Calculated properties

| formula | space group | case | experimental value | method | remark | result |
|---|---|---|---|---|---|---|
| orthorhombic GaAlB$_{2}$N$_{4}$ | Amm2, no. 38 | +1% uniaxial strain parallel to [100] | - | SevenNet-l3i5+D3(BJ) (machine-learned potential) | - | average volume per atom 8 Å³/atom |
| hexagonal NiPd | P6$_{3}$/mmc, no. 194 | - | - | DFT-PBEsol | - | net magnetization 0.5 μB/atom |
| orthorhombic NiVAs$_{2}$ | Pmn2$_{1}$, no. 31 | +0.8% uniaxial strain parallel to [100] | - | DFT-PBEsol | - | average volume per atom 14 Å³/atom |
| CsKNO8Cl | I-4m2 | - | - | DFT-PBE | doubtful: the average over energy may be far from the value at the Fermi level itself, and can even change the other way | N(E) within ~0.4 eV of E$_{F}$ 0.639 states/eV per atom |
| HfCr2N3 | I4/mmm | - | - | PET-OMat-S (machine-learned potential) | without LO-TO splitting | highest Γ-point phonon frequency 624 cm^-1 |
| delafossite AgInO2 | R-3m | - | smallest direct gap 3.0 eV (3-layer polytype, powder, diffuse reflectance) | DFT-PBEsol | - | calculated minimum direct band gap 1.023 eV |
| trigonal ReSnTe$_{4}$ | P3m1, no. 156 | - | - | vdW-DF-cx | doubtful: it includes the strain energy of another functional's geometry | ΔE$_{f}$ 0.2 eV per atom |
| monoclinic Ta$_{2}$Cl | C2/m, no. 12 | - | - | PET-MAD-S 1.6 (machine-learned potential) | - | compression modulus 128 GPa |
| Rb2PbO3 | Cmc21 | -2% biaxial strain in the (001) plane | - | DFT-PBE | - | longest O bond length in the first coordination shell 2.227 angstrom; out-of-plane strain ε$_{⊥}$ for the (001) orientation 0.799 % |
| orthorhombic KBSi$_{2}$O$_{6}$ | P2$_{1}$2$_{1}$2$_{1}$, no. 19 | -1.5% uniaxial strain parallel to [001] | - | DFT-PBEsol | - | conduction-band effective mass 0.52 mₑ |
| monoclinic Fe$_{3}$Rh$_{3}$AsP$_{2}$ | Pm, no. 6 | +2.25% uniaxial strain parallel to [010] | - | DFT-PBE | - | average volume per atom 13 Å³/atom |
| Ir3Ge7-type Mo$_{3}$Sb$_{7}$ | - | +1.5% strain along the [111] axis, no transverse cell relaxation | - | TPSS | - | N(E) within ~0.4 eV of E$_{F}$ 0.836 states/eV per atom |